| crystal | space group | system | experiment | method | cell volume per atom [Å^3/atom] |
|---|---|---|---|---|---|
| GaS | Pnnm, orthorhombic | - | GaS (P63/mmc): volume = 21.57 Å³/atom (diffraction) | r2SCAN+D4 | 22.1 |
| Hg3In3As2PSe3 | Cm | +3% biaxial strain in the (010) plane | - | AM05 | 29.6 |
| ordered InAs$_{0.75}$P$_{0.25}$ | Cm, monoclinic | - | - | LDA | 26.9 |
| Mg3Pt2Au | P4/mmm | +0.75% biaxial strain in the (110) plane | - | AM05 | 16.1 |